Computed values

compound	symmetry	system	theory	result	measured
RhCo6	C2/m	-	DFT (r2SCAN)	net magnetic moment 1.69 μB per atom	-
Mo2Zr2S5Te3	P3m1	-	hybrid DFT (HSE06)	density of states within about 0.4 eV of the Fermi level 0.303 states/eV per atom	-
Fe2RuNi2Cu	C2	parallel spin alignment	hybrid DFT (HSE06)	density of states within about 0.4 eV of the Fermi level 0.392 states/eV per atom; spin polarisation near the Fermi level -30.21 %; largest spin moment on one atom 3.289 μB	-
Pd5In	C2/m	-	hybrid DFT (HSE06)	density of states within about 0.2 eV of the Fermi level 0.412 states/eV per atom	-
Nb2CrMn	Fm-3m	-	PBEsol+DMFT	largest lasting moment of a d shell in the paramagnet 0.265 μB; largest instantaneous moment of a d shell 1.937 μB; mass enhancement of the quasiparticles 1.305	-
V4Fe4Zn3Cu	I4mm	-	DFT (PBEsol)	net magnetic moment 0.02 μB per atom	-
CaIr2In2	I4/mmm	-	hybrid DFT (HSE06)	computed band gap 0.00 eV	-
hexagonal yttrium disilicide	-	uniaxial strain ε = -1% along [0001]	hybrid DFT (HSE06)	volume 18.7 Å³ per atom	unstrained YSi2 (P6/mmm): volume = 17.71 Å³/atom (diffraction)
Cd4S2SeTe	P-4m2	-	DFT (PBEsol)	lowest optical phonon at the zone centre (negative if imaginary) 32.32 cm⁻¹	-
Ag5Pt4Ni	Pmmm	-	DFT (PBEsol)	density of states within about 0.2 eV of the Fermi level 0.878 states/eV per atom; spin polarisation near the Fermi level -23.37 %; largest spin moment on one atom 0.289 μB; shear modulus (Hill average) 36.38 GPa; Young's modulus (Hill average) 102.4 GPa; Poisson's ratio (Hill average) 0.407	-
SrMgAl4	P6/mmm	-	DFT (PBEsol)	formation energy -0.14 eV per atom	-
iodine trichloride	P-1	-	DFT-LDA	mean electron effective mass 0.70 electron masses	-
Hf2Zr2S7Se	P3m1	uniaxial strain ε = +2% along [0001]	DFT (r2SCAN)	hole mass (harmonic mean over directions) 0.327 m_e	-
MgAg2ZrSe4	I-4	-	DFT (r2SCAN)	mean electron effective mass 0.87 electron masses	-
CaLaMg4Cu4	P-1	at the lattice parameters of CaScMg4Cu4	HSE12s	computed band gap 0.00 eV	-
Pb3Sb2O8	C2/m	(001) biaxial strain, ε∥ = +3%, ε⊥ = 0	rev-vdW-DF2	energy relative to the unstrained cell 9.732 meV/atom; mean in-plane stress, positive in tension 3.254 GPa	-
CuAl3P2Te2	P-4m2	-	hybrid DFT (HSE06)	elastic constant C33 99.02 GPa; elastic constant C44 42.52 GPa; Poisson's ratio (Hill average) 0.286; longitudinal speed of sound in a polycrystal 5.383 km/s; transverse speed of sound in a polycrystal 2.948 km/s; elastic Debye temperature 340.2 K	-
Ag2Ni5	I4/mmm	-	DFT (r2SCAN)	volume 12.5 Å³ per atom	-
sodium manganese dioxide	P-1	at the lattice parameters of AgMnO2	PBE0	net magnetic moment 0.00 μB per atom	-
Ta4Os2NiPdSn4	I-4	-	DFT (PBEsol)	mean electron effective mass 0.65 electron masses	-
TiPd2Ag4	C2/m	uniaxial strain ε = -0.5% along [010]	DFT (r2SCAN)	lattice constant a 9.578 Å; lattice constant b 3.707 Å; lattice constant c 6.484 Å; density 10.05 g/cm³; mean distance to the nearest neighbour 2.713 Å; shortest distance from Pd to its first shell of neighbours 2.646 Å	-
Pt3CuGe6	R-3m	uniaxial strain ε = +3% along [0001]	DFT-LDA	density of states within about 0.2 eV of the Fermi level 0.354 states/eV per atom	-
MgCo2BiO6	R3	-	PBEsol+DMFT	largest lasting moment of a d shell in the paramagnet 0.468 μB; largest instantaneous moment of a d shell 1.393 μB; mass enhancement of the quasiparticles 1.451	-
C3ClN	P21/m	under 3 GPa	DFT-LDA	computed band gap 3.37 eV	-